With CHGNet 0.3.0+D3(BJ) (machine-learned potential), we obtain for TaAlO4 in P2/c a volume of 10.1 Å³/atom. In the lab, TaAlO4 (C2/m) shows a volume of 11.73 Å³/atom (diffraction).
With PBEsol, we obtain for the neutral Si vacancy (site 6 of 9) in GeSi9 in R3m (calculated in a cell of 40 atoms) a computed E_gap (HOMO-LUMO) of 0.000 eV.
Calculations on In2GaAlSb2As2 in Pmm2 with PBEsol yield a bulk modulus B_0 of 54 GPa.
With LDA, we obtain for FeNi2Co in P4/mmm an electronic DOS in a window of about ±0.4 eV centered on the Fermi energy of 0.970 states/eV per atom, a spin polarization P close to the Fermi level of -45.88 % and a largest local spin magnetic moment μ_spin of 2.682 μ_B.
With PBEsol, we obtain for Si7GeC3Sn3 in Cm an electronic DOS in a window of about ±0.4 eV centered on the Fermi energy of 0.136 states/eV per atom.
With PBEsol, we obtain for GeSi2C2Sn in P3m1 an electronic DOS in a window of about ±0.4 eV centered on the Fermi energy of 0.136 states/eV per atom.
Calculations on IrWO4(001) in P21/c (d_slab = 7.8 Å) with r2SCAN yield an electronic DOS in a window of about ±0.2 eV centered on the Fermi energy of 0.435 states/eV per atom.
Calculations on In on the Mg site in β′-AgMg (1 out of 16) with r2SCAN yield an electronic DOS in a window of about ±0.4 eV centered on the Fermi energy of 0.266 states/eV per atom.
Calculations on the (001) facet of lautite (CuAsS) in Pnma (d_slab = 5.4 Å) with PET-MAD-S 1.6 (machine-learned potential) yield an E_surf of 1.03 J m⁻².
With PBE, we obtain for wurtzite AlN(10-10) (d_slab = 10.8 Å) an E_surf of 2.17 J m⁻².
Calculations on a 2D form of 3R-WS2 (1-layer-thick film) with PW91 yield an electron affinity of 3.80 eV.
With PBEsol, we obtain for Al on the vanadium site in tetragonal rutile VO2 (1 out of 8) an a of 4.514 Å, a lattice parameter c of 2.810 Å, an average distance from the dopant site to its 6 nearest neighbors of 1.902 Å and a volume change per atom of -1.018 %.
Calculations on a neutral Li interstitial in NbS2Cl2 in C2/m (calculated in a cell of 30 atoms) with HSE06 (remark: doubtful: the step to a band edge, which was taken from another method's bands, may not hold here) yield a computed E_gap (HOMO-LUMO) of 0.000 eV.
Calculations on the (110) surface of B2 AuMg in Pm-3m (9.2 Å film) with PBEsol yield an E_surf of 0.98 J m⁻².
Calculations on Ir6YLuB4 in P6/mmm with SevenNet-l3i5 (machine-learned potential) yield a volume of 13.5 Å³/atom.
Calculations on GaIn3Sb2N2 in Pm with PBEsol yield a theoretical density of 6.413 g/cc, a nearest-neighbor distance averaged over all atoms of 2.246 Å, an a of 6.394 Å, a b-axis length of 3.952 Å, a lattice parameter c of 7.029 Å and a β angle of the conventional unit cell of 91.82 deg.
Calculations on HfSi2C3(110) in Cmc21 (d_slab = 14.9 Å) with r2SCAN yield an E_surf of 2.27 J m⁻².
Calculations on SnMg4SiO8 in F-43m with PBEsol yield a ΔE_f of -2.59 eV atom⁻¹.
Calculations on Ge2SiN4(010) in P21/m (d_slab = 7.5 Å) with PBE yield an electron affinity of 4.82 eV.
Calculations on C on the N site (next to 4 Nb and 2 Ta) in NbTa2N3 in Amm2 (1 out of 15) with PBE (remark: doubtful: it includes the strain energy of another functional's geometry) yield a substitution energy of 1.62 eV.
With PBEsol, we obtain for a neutral P antisite on the Mo site in NiMoP in P-62m (calculated in a cell of 27 atoms) an electronic DOS in a window of about ±0.4 eV centered on the Fermi energy of 0.571 states/eV per atom.
With revPBE+D3(BJ), we obtain for the (100) surface of rutile GeO2 in P42/mnm (8.9 Å film) an ionization potential of 8.32 eV.
Calculations on Al2In2As2SbP in Pm with PBEsol yield a computed largest spacing between adjacent energy levels near the Fermi level of 0.249 eV and a computed E_gap (HOMO-LUMO) of 0.249 eV.
With r2SCAN+rVV10, we obtain for Nb2CN(010) in Pmmn (d_slab = 8.8 Å) (remark: doubtful: it includes the strain energy of another functional's geometry) an E_surf of 1.71 J m⁻².
With MACE-MPA-0 (machine-learned potential), we obtain for Ga2Te2Se in Cc a Debye temperature from elastic constants of 182.4 K.
With GW (G0W0 from PBEsol), we obtain for ScInAl2O6 in R3 a computed band-gap energy of 5.27 eV.
Calculations on AuPTeI in Pmc21 with PBE (remark: doubtful: the cell and its end members may not have kept one structure) yield a mixing energy relative to AuTe2I and AuP2I in the Pmma structure of 23.41 meV/atom.
With HSE06@PBE, we obtain for magnesite (MgCO3) a computed largest spacing between adjacent energy levels near the Fermi level of 7.172 eV and a computed E_gap (HOMO-LUMO) of 7.172 eV.
With PBEsol+D3(BJ), we obtain for AlNa3GeSe in Ima2 a computed smallest direct gap of 0.729 eV.
Calculations on BiLa2O2(101) in I4/mmm (d_slab = 3.9 Å) with PBEsol yield a nearest-neighbor distance averaged over all atoms of 2.466 Å, a separation of the film's two opposite outermost atomic planes of 1.993 Å and a shortest interatomic contact of 2.246 Å.
Calculations on the (110) surface of B2 CoFe in Pm-3m (6.0 Å film) with PBE yield an E_vac − E_F of 4.66 eV.
Calculations on pyrite CuS2 with LDA yield an electronic DOS in a window of about ±0.4 eV centered on the Fermi energy of 0.477 states/eV per atom.